{"compound": "trigonal Pd2Ni7", "space_group": "P-31m", "method": "EAM (force field)", "G_VRH [GPa]": 62.45, "modulus of elasticity (Hill average) [GPa]": 165.7, "elastic tensor component C11 [GPa]": 263.1, "elastic tensor component C12 [GPa]": 118.9, "elastic tensor component C13 [GPa]": 97.64, "elastic tensor component C33 [GPa]": 278.6}
{"compound": "tetragonal YAgTe2", "space_group": "I-42d", "method": "PET-OMat-S (machine-learned potential)", "G_VRH [GPa]": 4.51, "modulus of elasticity (Hill average) [GPa]": 12.95, "elastic tensor component C11 [GPa]": 36.64, "elastic tensor component C12 [GPa]": 30.01, "elastic tensor component C13 [GPa]": 32.60, "elastic tensor component C33 [GPa]": 41.95}
{"compound": "monoclinic C6H4Br2O2S", "space_group": "Pc", "method": "rVV10", "G_VRH [GPa]": 6.49, "modulus of elasticity (Hill average) [GPa]": 16.88, "ν_VRH": 0.301}
{"compound": "rhombohedral Ni3IrV3Si5", "space_group": "R3m", "method": "MACE-MPA-0 (machine-learned potential)", "G_VRH [GPa]": 35.35, "modulus of elasticity (Hill average) [GPa]": 97.46, "elastic tensor component C11 [GPa]": 170.0, "elastic tensor component C12 [GPa]": 100.3, "elastic tensor component C13 [GPa]": 120.2, "elastic tensor component C33 [GPa]": 189.8}
{"compound": "Lu3SbO3", "space_group": "C2/m", "method": "SevenNet-l3i5 (machine-learned potential)", "G_VRH [GPa]": 29.50, "modulus of elasticity (Hill average) [GPa]": 79.54, "ν_VRH": 0.348, "longitudinal sound velocity vl (polycrystalline) [km s⁻¹]": 3.667, "polycrystalline transverse sound velocity [km s⁻¹]": 1.770, "Debye temperature ΘD from the average sound velocity [K]": 228.2}
{"compound": "Re7Fe", "space_group": "Fm-3m", "system": "on the lattice of Mn7Fe", "method": "MACE-MPA-0 (machine-learned potential)", "G_VRH [GPa]": 332.9, "modulus of elasticity (Hill average) [GPa]": 903.6, "elastic tensor component C11 [GPa]": 1331, "elastic tensor component C12 [GPa]": 914.6, "elastic tensor component C44 [GPa]": 456.3, "ν_VRH": 0.357}
{"compound": "rhombohedral Ca4N2HCl", "space_group": "R-3m", "method": "PET-OMAD-S (machine-learned potential)", "G_VRH [GPa]": 43.16, "modulus of elasticity (Hill average) [GPa]": 104.0, "elastic tensor component C11 [GPa]": 135.5, "elastic tensor component C12 [GPa]": 34.87, "elastic tensor component C13 [GPa]": 24.79, "elastic tensor component C33 [GPa]": 96.93}
{"compound": "tetragonal Ga2CuTe4", "space_group": "I-42m", "system": "initialized in the I-42m phase", "method": "PET-OMAD-S (machine-learned potential)", "G_VRH [GPa]": 15.19, "modulus of elasticity (Hill average) [GPa]": 39.88, "elastic tensor component C11 [GPa]": 52.60, "elastic tensor component C12 [GPa]": 30.55, "elastic tensor component C13 [GPa]": 28.17, "elastic tensor component C33 [GPa]": 42.55}
{"compound": "tetragonal Zn4SnSeTe4", "space_group": "I4/mmm", "method": "PET-MAD-S 1.6 (machine-learned potential)", "G_VRH [GPa]": 30.89, "modulus of elasticity (Hill average) [GPa]": 78.03, "elastic tensor component C11 [GPa]": 99.13, "elastic tensor component C12 [GPa]": 39.34, "elastic tensor component C13 [GPa]": 33.48, "elastic tensor component C33 [GPa]": 85.30}
{"compound": "orthorhombic ZrGa2O5", "space_group": "Cmcm", "method": "SevenNet-l3i5 (machine-learned potential)", "G_VRH [GPa]": 51.13, "modulus of elasticity (Hill average) [GPa]": 136.2, "ν_VRH": 0.332, "longitudinal sound velocity vl (polycrystalline) [km s⁻¹]": 6.308, "polycrystalline transverse sound velocity [km s⁻¹]": 3.165, "Debye temperature ΘD from the average sound velocity [K]": 453.8}
{"compound": "orthorhombic Al8Cu3NiRu4", "space_group": "Amm2", "method": "PET-OMat-S (machine-learned potential)", "G_VRH [GPa]": 79.67, "modulus of elasticity (Hill average) [GPa]": 204.1, "ν_VRH": 0.281, "longitudinal sound velocity vl (polycrystalline) [km s⁻¹]": 6.210, "polycrystalline transverse sound velocity [km s⁻¹]": 3.427, "Debye temperature ΘD from the average sound velocity [K]": 479.8}
{"compound": "cubic IrFeTaTi", "space_group": "F-43m", "method": "MACE-MPA-0 (machine-learned potential)", "G_VRH [GPa]": 47.59, "modulus of elasticity (Hill average) [GPa]": 131.6, "elastic tensor component C11 [GPa]": 216.1, "elastic tensor component C12 [GPa]": 173.4, "elastic tensor component C44 [GPa]": 80.75, "ν_VRH": 0.383}
{"compound": "trigonal Zn2HgS2Se", "space_group": "P3m1", "method": "DFT (LDA)", "G_VRH [GPa]": 25.16, "modulus of elasticity (Hill average) [GPa]": 67.59, "elastic tensor component C11 [GPa]": 105.6, "elastic tensor component C12 [GPa]": 49.66, "elastic tensor component C13 [GPa]": 50.77, "elastic tensor component C33 [GPa]": 137.0}
{"compound": "orthorhombic CdSr2F6", "space_group": "Cmce", "method": "SevenNet-0 (machine-learned potential)", "G_VRH [GPa]": 21.84, "modulus of elasticity (Hill average) [GPa]": 58.05, "ν_VRH": 0.329, "longitudinal sound velocity vl (polycrystalline) [km s⁻¹]": 4.318, "polycrystalline transverse sound velocity [km s⁻¹]": 2.181, "Debye temperature ΘD from the average sound velocity [K]": 288.1}
{"compound": "orthorhombic Mg6S5Se", "space_group": "C222", "method": "PET-OMat-S (machine-learned potential)", "G_VRH [GPa]": 18.67, "modulus of elasticity (Hill average) [GPa]": 50.09, "ν_VRH": 0.342, "longitudinal sound velocity vl (polycrystalline) [km s⁻¹]": 5.875, "polycrystalline transverse sound velocity [km s⁻¹]": 2.881, "Debye temperature ΘD from the average sound velocity [K]": 335.4}
{"compound": "orthorhombic CuW4MoTa6", "space_group": "Imm2", "method": "MACE-MPA-0 (machine-learned potential)", "G_VRH [GPa]": 90.77, "modulus of elasticity (Hill average) [GPa]": 245.0, "ν_VRH": 0.349, "longitudinal sound velocity vl (polycrystalline) [km s⁻¹]": 4.898, "polycrystalline transverse sound velocity [km s⁻¹]": 2.357, "Debye temperature ΘD from the average sound velocity [K]": 308.2}
{"compound": "monoclinic ZnAu2SiS2Te2", "space_group": "C2", "method": "PET-MAD-S 1.6 (machine-learned potential)", "G_VRH [GPa]": 17.22, "modulus of elasticity (Hill average) [GPa]": 45.09, "ν_VRH": 0.309, "longitudinal sound velocity vl (polycrystalline) [km s⁻¹]": 3.031, "polycrystalline transverse sound velocity [km s⁻¹]": 1.592, "Debye temperature ΘD from the average sound velocity [K]": 182.2}
{"compound": "tetragonal Cd4SSe2Te", "space_group": "P-4m2", "method": "Stillinger-Weber (force field)", "G_VRH [GPa]": 28.46, "modulus of elasticity (Hill average) [GPa]": 72.02, "elastic tensor component C11 [GPa]": 87.60, "elastic tensor component C12 [GPa]": 26.91, "elastic tensor component C13 [GPa]": 36.81, "elastic tensor component C33 [GPa]": 84.22}
{"compound": "tetragonal HgK2SiTe4", "space_group": "P4/nbm", "system": "ordered, space group P-42m, 100% unlike pairs", "method": "SevenNet-0 (machine-learned potential)", "G_VRH [GPa]": 4.57, "modulus of elasticity (Hill average) [GPa]": 12.29, "maximum zone-centre vibrational frequency of the computational cell [cm-1]": 296.1, "energy difference ΔE with respect to the I-42m ordered configuration [meV/atom]": 9.545, "ν_VRH": 0.345, "longitudinal sound velocity vl (polycrystalline) [km s⁻¹]": 1.996}
{"compound": "CoMn2NbO6", "space_group": "P1", "method": "DFT (PBEsol)", "G_VRH [GPa]": 47.02, "modulus of elasticity (Hill average) [GPa]": 126.7, "maximum local spin moment [Bohr magnetons]": 3.606, "ν_VRH": 0.347, "longitudinal sound velocity vl (polycrystalline) [km s⁻¹]": 5.946, "polycrystalline transverse sound velocity [km s⁻¹]": 2.875}
{"compound": "hexagonal NiPdFe", "space_group": "P-6m2", "method": "EAM (force field)", "G_VRH [GPa]": 33.19, "modulus of elasticity (Hill average) [GPa]": 92.59, "energy relative to the C2/m phase [meV/atom]": 60.08, "ν_VRH": 0.395, "longitudinal sound velocity vl (polycrystalline) [km s⁻¹]": 4.452, "polycrystalline transverse sound velocity [km s⁻¹]": 1.855}
{"compound": "orthorhombic CoFe6Mn", "space_group": "Pmm2", "method": "PET-OMat-S (machine-learned potential)", "G_VRH [GPa]": 85.83, "modulus of elasticity (Hill average) [GPa]": 215.1, "ν_VRH": 0.253, "longitudinal sound velocity vl (polycrystalline) [km s⁻¹]": 5.629, "polycrystalline transverse sound velocity [km s⁻¹]": 3.238, "Debye temperature ΘD from the average sound velocity [K]": 475.9}
{"compound": "trigonal Be7CdS5Se3", "space_group": "P3m1", "method": "SevenNet-0 (machine-learned potential)", "G_VRH [GPa]": 34.30, "modulus of elasticity (Hill average) [GPa]": 88.73, "elastic tensor component C11 [GPa]": 115.7, "elastic tensor component C12 [GPa]": 45.82, "elastic tensor component C13 [GPa]": 43.54, "elastic tensor component C33 [GPa]": 150.8}
{"compound": "tetragonal Al3PAs2", "space_group": "I-4m2", "method": "GFN1-xTB (tight binding)", "G_VRH [GPa]": 31.35, "modulus of elasticity (Hill average) [GPa]": 81.54, "elastic tensor component C11 [GPa]": 118.0, "elastic tensor component C12 [GPa]": 31.70, "elastic tensor component C13 [GPa]": 54.45, "elastic tensor component C33 [GPa]": 95.37}
{"compound": "tetragonal Zn4Rh8CdMgSi2", "space_group": "I4/mmm", "method": "SevenNet-l3i5 (machine-learned potential)", "G_VRH [GPa]": 54.31, "modulus of elasticity (Hill average) [GPa]": 147.2, "elastic tensor component C11 [GPa]": 276.1, "elastic tensor component C12 [GPa]": 135.7, "elastic tensor component C13 [GPa]": 151.5, "elastic tensor component C33 [GPa]": 163.6}
{"compound": "trigonal Ni4Co3Mn3", "space_group": "P3m1", "method": "MACE-MPA-0 (machine-learned potential)", "G_VRH [GPa]": 78.92, "modulus of elasticity (Hill average) [GPa]": 206.1, "elastic tensor component C11 [GPa]": 294.3, "elastic tensor component C12 [GPa]": 152.0, "elastic tensor component C13 [GPa]": 86.99, "elastic tensor component C33 [GPa]": 349.6}
{"compound": "triclinic ZrMgNa2SeS3", "space_group": "P1", "method": "PET-OMAD-S (machine-learned potential)", "G_VRH [GPa]": 29.54, "modulus of elasticity (Hill average) [GPa]": 73.70, "maximum zone-centre vibrational frequency of the computational cell [cm-1]": 318.8, "energy difference ΔE with respect to the Pm ordered configuration [meV/atom]": -4.928, "ν_VRH": 0.247, "longitudinal sound velocity vl (polycrystalline) [km s⁻¹]": 5.081}
{"compound": "monoclinic In4AsSb3", "space_group": "Pc", "method": "MACE-MPA-0 (machine-learned potential)", "G_VRH [GPa]": 17.55, "modulus of elasticity (Hill average) [GPa]": 46.27, "maximum zone-centre vibrational frequency of the computational cell [cm-1]": 193.9, "energy difference ΔE with respect to the Pmm2 ordered configuration [meV/atom]": 1.232, "ν_VRH": 0.318, "Vickers hardness predicted by an empirical model [GPa]": 2.650}
{"compound": "rhombohedral Pb7Se3Te4", "space_group": "R3m", "method": "MACE-MPA-0 (machine-learned potential)", "G_VRH [GPa]": 21.16, "modulus of elasticity (Hill average) [GPa]": 54.06, "elastic tensor component C11 [GPa]": 67.06, "elastic tensor component C12 [GPa]": 23.22, "elastic tensor component C13 [GPa]": 31.16, "elastic tensor component C33 [GPa]": 58.86}
{"compound": "trigonal HfSrTeO6", "space_group": "P312", "method": "DFT (PBEsol)", "G_VRH [GPa]": 44.22, "modulus of elasticity (Hill average) [GPa]": 114.8, "elastic tensor component C11 [GPa]": 217.8, "elastic tensor component C12 [GPa]": 109.8, "elastic tensor component C13 [GPa]": 52.02}
{"compound": "B1 beryllium oxide", "observed": "BeO (P63mc): shear modulus = 168 GPa (isotropic average of measured elastic constants), Poisson's ratio = 0.26 (ceramic); BeO (wurtzite, P63mc): Young's modulus = 350 GPa (ceramic)", "method": "PET-OMat-S (machine-learned potential)", "G_VRH [GPa]": 109.2, "modulus of elasticity (Hill average) [GPa]": 279.4, "elastic tensor component C11 [GPa]": 247.5, "elastic tensor component C12 [GPa]": 192.9, "elastic tensor component C44 [GPa]": 248.1, "ν_VRH": 0.279}
{"compound": "rhombohedral AlW6Ta", "space_group": "R-3m", "method": "EAM (force field)", "G_VRH [GPa]": 110.9, "modulus of elasticity (Hill average) [GPa]": 289.1, "elastic tensor component C11 [GPa]": 398.4, "elastic tensor component C12 [GPa]": 171.8, "elastic tensor component C13 [GPa]": 164.8, "elastic tensor component C33 [GPa]": 409.1}